Computed values

- Ni2In2SnSb (No. 115): MACE-MPA-0 (machine-learned potential) cell volume per atom 20.6 Å³/atom
- AgNiAsCl (R3m), at 20 GPa: PBE+rVV10L cell volume per atom 14.8 Å³/atom
- RbTl2Bi (No. 225), +0.8% equibiaxial strain in (001): CHGNet 0.3.0 (machine-learned potential) cell volume per atom 36.1 Å³/atom
- TiGe2O6 (No. 5): PBE cell volume per atom 16.1 Å³/atom
- InGaSe2Te (No. 160): r²SCAN+D3(BJ) cell volume per atom 25.4 Å³/atom
- HgCdSTe (No. 160), +1.5% equibiaxial strain in (10-10): LDA cell volume per atom 29.1 Å³/atom
- FePt3 (No. 123): MEAM (force field) cell volume per atom 14.2 Å³/atom [measured: FePt3 (Pm-3m): volume = 14.42 Å³/atom (diffraction)]
- Zn2HfSnO6 (No. 146), -2.4% equibiaxial strain in (11-20): SevenNet-0 (machine-learned potential) cell volume per atom 11.5 Å³/atom
- ErFe2RhGe2 (Cmmm): PBE cell volume per atom 15.6 Å³/atom
- Ge4SSe7 (No. 5): PET-OMat-S+D3(BJ) (machine-learned potential) (remark: doubtful: it relaxed to a cell whose proportions differ from the given one's by over 8%) cell volume per atom 25.7 Å³/atom
- tetragonal ZrOS (No. 129): MACE-MPA-0 (machine-learned potential) cell volume per atom 13.9 Å³/atom [measured: ZrOS (P213): volume = 15.40 Å³/atom (diffraction)]
- GeSSe (P3m1): MACE-MPA-0+D3(BJ) (machine-learned potential) cell volume per atom 21.0 Å³/atom
- AgNiPBr (No. 160), P = 4.5 GPa: PBE cell volume per atom 17.8 Å³/atom
- CaSbBr (No. 43): AM05 cell volume per atom 30.8 Å³/atom
- NbO2 (No. 225), P = 6 GPa: r²SCAN cell volume per atom 10.0 Å³/atom [measured: NbO2 (I41/a) at ambient pressure: volume = 11.68 Å³/atom (diffraction)]
- Mg2Cd2SSeTe2 (No. 25), -1% equibiaxial strain in (001): r²SCAN cell volume per atom 29.6 Å³/atom
- Ni2In-type Rb2S: PW91 cell volume per atom 33.9 Å³/atom [measured: Rb2S (Fm-3m): volume = 37.31 Å³/atom (diffraction)]
- CsRbSnI6 (No. 216), under uniaxial strain of +0.75% in the [111] direction: PBEsol+D3(BJ) cell volume per atom 39.3 Å³/atom
- 21R-SiC (R3m), -1.6% biaxial strain in the (0001) plane: Tersoff (force field) cell volume per atom 10.1 Å³/atom [measured: unstrained SiC (P3m1): volume = 10.34 Å³/atom (diffraction)]
- KBiHf2O6 (No. 12): r²SCAN+D3(BJ) cell volume per atom 17.9 Å³/atom
- TaWC2 (P-3m1): r²SCAN cell volume per atom 11.1 Å³/atom
- cubic Laves phase ZrW2, -3.6% equibiaxial strain in (001): r²SCAN cell volume per atom 17.9 Å³/atom [measured: unstrained ZrW2 (Fd-3m): volume = 18.40 Å³/atom (diffraction)]
- SrAl2TiO6 (P4/mmm): PBEsol cell volume per atom 9.8 Å³/atom
- VNbN2 (No. 156): r²SCAN cell volume per atom 12.0 Å³/atom